Bi2FeAlO6 (R-3) (+1% biaxial strain in the (0001) plane) was studied in SevenNet-l3i5 (machine-learned potential), where its cell volume per atom equals 12.1 Å^3/atom. Within DFT-PBE, tetragonal NiRu (P4/mmm) is found to have a DOS within ~0.2 eV of EF of 1.395 states/eV per atom and a mean Fermi velocity ⟨vF⟩ of 3.719 10⁵ m/s. hexagonal W2Mn3Si (P6_3/mmc) (uniaxial strain ε = -2.4% along [0001]) was studied in SCAN, where its calculated energy band gap equals 0.00 eV. Within DFT-PBE, monoclinic CuInSe2 (C2/m) is found to have a DOS within ~0.2 eV of EF of 0.432 states/eV per atom and a mean Fermi velocity ⟨vF⟩ of 4.392 10⁵ m/s. Within MACE-MPA-0 (machine-learned potential), orthorhombic SrPbTi2O6 (Cmcm) is found to have a B0 of 175 GPa. Within DFT-PBEsol, quartz (SiO2) (P3_121) is found to have an E_f of -2.85 eV per atom. When SiO2 (P3121) is measured, the formation enthalpy is -910.6 kJ/mol (298.15 K, CODATA key value). monoclinic ordered Sn0.25Ge0.25Si0.5O2 (P2/m) was studied in WC (remark: doubtful: it includes the strain energy of another functional's geometry), where its relative energy vs. Pmmm ordering equals -21.81 meV atom⁻¹. tetragonal BaAl2HfO6 (P4/mmm) was studied in PET-OMat-S (machine-learned potential) (remark: without LO-TO splitting), where its highest-frequency Γ mode without LO–TO splitting equals 858 cm^-1. α-TiNBr (Pmmn) (-1.5% biaxial strain in the (001) plane) was studied in DFT (LDA) (remark: without LO-TO splitting), where its highest-frequency Γ mode without LO–TO splitting equals 713 cm^-1. rock-salt AgCl was studied in PBEsol+D3(BJ), where its mh* (harmonic average over directions) equals 0.613 m₀. Within DFT-PBEsol, trigonal Hf2ZrMoN4 (P3m1) (at p = 7.5 GPa) is found to have a (V − V0)/V0 of -2.615 %. PtNi3Ge2Si2 (Pm) was studied in DFT-PBEsol, where its cell volume per atom equals 13.3 Å^3/atom. Within DFT-PBE, trigonal Ga3Al3N5P (P3m1) is found to have a cell volume per atom of 12.5 Å^3/atom. tetragonal KLuIrO4 (I4mm) was studied in vdW-DF-cx, where its cell volume per atom equals 12.9 Å^3/atom. Within DFT-PBEsol, rhombohedral LaBi2AlO6 (R3) is found to have a me* of 0.88 m₀. orthorhombic CdZn5O6 (Amm2) was studied in PBE+D3(BJ), where its E_f equals -1.09 eV per atom. Within DFT-HSE06, a sheet of Sb2Se3 (-2% in-plane biaxial strain) is found to have an IP of 5.48 eV. Within PBE0, TiO2 (P3121) (+1% uniaxial strain along [11-20]) is found to have a calculated minimum direct energy gap of 5.917 eV. Measurements on unstrained TiO2 (anatase, I41/amd) find a smallest direct gap of 3.5 eV. tetragonal Cs2LiInI6 (P4/mmm) was studied in DFT-PBE, where its E_f equals -1.16 eV per atom. Within DFT-r2SCAN, orthorhombic CaTiO3 (Imma) is found to have a cell volume per atom of 11.3 Å^3/atom. When CaTiO3 (Pnma) is measured, the volume is 11.17 Å³/atom (298 K, diffraction). Within DFT-PBEsol, trigonal ordered In0.75Al0.25N (P3m1) is found to have a cell volume per atom of 14.2 Å^3/atom. Within DFT-PBEsol, rhombohedral SrHgF3 (R3c) is found to have a DOS within ~0.2 eV of EF of 0.357 states/eV per atom. tetragonal Be3CaO4 (I-42m) was studied in DFT-PBE, where its lowest Γ-point phonon frequency excluding acoustic modes (imaginary reported as negative) equals 240.7 cm^-1. Within DFT-PBE, rhombohedral ordered In0.5Ga0.5P0.5As0.5 (R3m) (with the lattice vectors of InGaPSb) is found to have a calculated energy band gap of 0.00 eV. Within rev-vdW-DF2, trigonal MoPtSe2Te2 (P3m1) is found to have an E_f of -0.22 eV per atom. Within PET-OMat-S (machine-learned potential), monoclinic ordered Hf0.25Zr0.75Si0.75Ge0.25 (Pm) is found to have an E_f of -0.87 eV per atom. Within DFT (LDA), CoAg2Al (P3m1) (no spin) is found to have a DOS within ~0.4 eV of EF of 0.775 states/eV per atom. Within HSE06+D3(BJ)-ATM, W2O3S3 (Cmm2) (+1% uniaxial strain along [010]) (remark: doubtful: the step to a band edge, which was taken from another method's bands, may not hold here) is found to have a calculated energy band gap of 0.00 eV. Within DFT-PBE, orthorhombic Cd2Zn2PbGeO8 (Pmm2) (under +1.5% shear between [100] and [010]) is found to have a calculated minimum direct energy gap of 0.153 eV. cubic ordered In0.75Ga0.25P (P-43m) was studied in DFT-PBE (remark: doubtful: it includes the strain energy of another functional's geometry), where its E_f equals -0.27 eV per atom. tetragonal Mn2FeNi (P4/mmm) (+1% biaxial strain parallel to (100)) was studied in DFT-PBE (remark: doubtful), where its cell volume per atom equals 10.6 Å^3/atom. Within DFT-PBE, tetragonal La2RuAlO6 (P4/mmm) is found to have an E_f of -2.65 eV per atom.